DFT results

PET-OMat-S (machine-learned potential) run on SnGe₃ (space group P3̄m1), -0.8% biaxial strain parallel to (0001) finished: total energy per atom referenced to zero strain = 1.294 meV per atom, average in-plane stress (tensile positive) = -0.970 GPa
PET-OMat-S (machine-learned potential) run on HNiS₂ (space group Cmcm) finished: lowest zone-center optical phonon frequency (negative if imaginary) = -929.8 1/cm
PBE0@PBE run on Ag₂YInSe₄ (space group I4̄) finished: calculated minimum direct energy gap = 2.724 eV
PBE+U run on LiFeHf2F11 (space group C2/m) finished: mean atomic volume = 14 Å3/atom
PBE+U run on NiZn₂MoO₆ (space group R3) finished: highest spin moment of any atom = 1.790 μ_B
DFT (PBE) run on LuGaAl₂O₆ (space group R3), +2.4% biaxial strain parallel to (101̄0) finished: mean atomic volume = 11 Å3/atom
PBE+U run on Mg₂VO₄ (space group I4₁/amd) finished: highest spin moment of any atom = 0.990 μ_B
r2SCAN meta-GGA run on Al4P2AsSb (space group Cm) finished: mean atomic volume = 23 Å3/atom
DFT (PBE) run on W4MoN5 (space group Cm), -1% uniaxial strain along [100] finished: mean atomic volume = 10 Å3/atom
DFT (PBE) run on Pb2SnTiO6 (space group I4/m) finished: electron effective mass = 0.37 m0
DFT (PBEsol) run on YScTi₂O₇ (space group C2), under uniaxial strain of -2% in the [100] direction finished: maximum distance from Sc to its first-shell neighbors = 2.222 angstrom, ⟨ε⊥⟩ = 0.942 %
PET-OMat-S (machine-learned potential) run on KHfAsCl₂ (space group P6̄m2) finished: lowest zone-center optical phonon frequency (negative if imaginary) = 67.47 1/cm
PET-OMat-S (machine-learned potential) run on CeLaFe₂Ge₂ (space group P4mm) finished: lowest zone-center optical phonon frequency (negative if imaginary) = 82.82 1/cm
optB88-vdW run on TiSnS₃Se (space group P3m1) finished: mean atomic volume = 22 Å3/atom
HSE06 hybrid DFT run on GaAlBi2 (space group P3m1) finished: calculated energy band gap = 0.0 eV
DFT (PBE) run on Cs₂Pb₂Cl₃Br₃ (space group P4̄m2), +2% biaxial strain parallel to (001) finished: ε⊥ (normal to the (001) plane) = -0.611 %
PET-OMat-S (machine-learned potential) run on B2 NiMn, at a pressure of 4 GPa finished: mean atomic volume = 12 Å3/atom [measured: NiMn (Pm-3m) at ambient pressure: volume 13.23 Å³/atom (diffraction)]
PET-MAD-S 1.6 (machine-learned potential) run on CdAl₂CSi (space group P3m1), at a pressure of 3 GPa finished: mean atomic volume = 16 Å3/atom
PET-MAD-S 1.6 (machine-learned potential) run on Zr2Ti2NbN5 (space group C2/m), -3% biaxial strain in the (001) plane finished: mean atomic volume = 10 Å3/atom
DFT (PBE) run on cubic BaF₂, -2% biaxial strain parallel to (110) finished: total energy per atom referenced to zero strain = 5.449 meV per atom, average in-plane stress (tensile positive) = -1.915 GPa
DFT (PBEsol) run on TiGe (space group F-43m), at 4 GPa finished: mean atomic volume = 23 Å3/atom
DFT (PBEsol) run on MnFeBr4, sheet, +4% uniaxial strain in its plane, at right angles to a shortest lattice vector, other dimensions held finished: mean NN distance = 2.616 angstrom, z_max − z_min of the atomic positions = 2.931 angstrom, distance from bromine to the closest atom in its first coordination shell = 2.594 angstrom, maximum distance from Br to its first-shell neighbors = 2.705 angstrom
PBE+D3(BJ) run on InGaSSe (space group P3m1), +1.2% biaxial strain in the (0001) plane finished: ε⊥ (normal to the (0001) plane) = -0.816 %
PBE0@PBE run on γ-TaNO, +1.6% biaxial strain parallel to (001) finished: calculated energy band gap = 4.1 eV [measured: unstrained TaNO (C2/m): band gap 2.03 eV (powder, optical)]
PBE0@PBE run on Ge₂Si₃C₅ (space group Cm) finished: calculated minimum direct energy gap = 3.676 eV
HSE06 hybrid DFT run on alpha-quartz SiO₂, under uniaxial strain of +2% in the [11̄00] direction finished: calculated energy band gap = 7.4 eV [measured: unstrained SiO2 (quartz, P3121): band gap 9.0 eV (approximate)]
WC run on TiVO₄ (space group Pc) finished: spin polarisation of the electronic states near the Fermi level = 89.37 %, highest spin moment of any atom = 0.899 μ_B
DFT-LDA run on TaVN₂ (space group P6̄), at a pressure of 4.5 GPa finished: mean atomic volume = 10 Å3/atom
DFT (PBE) run on RuSbAs (space group Pmn2₁), +2% biaxial strain parallel to (010) finished: lattice parameter a = 3.186 angstrom, cell length b = 6.445 angstrom, length of lattice vector c = 5.866 angstrom, mass density = 8.210 g/cm³, mean NN distance = 2.544 angstrom, distance from arsenic to the closest atom in its first coordination shell = 2.491 angstrom [measured: unstrained RuSbAs (loellingite, Pnnm): density 8.45 g/cm³ (298 K)]
DFT (PBEsol) run on HfZrN₂ (space group P4/mmm), +2% strain along the [100] axis, no transverse cell relaxation finished: lowest zone-center optical phonon frequency (negative if imaginary) = 172.7 1/cm
r2SCAN meta-GGA run on Be₃Ti (space group R3̄m) finished: net spin moment = 0.2 μ_B/atom
GFN1-xTB (tight binding) run on Al2PAs (space group P3m1) (remark: without LO-TO splitting) finished: highest Γ-point phonon frequency = 418 1/cm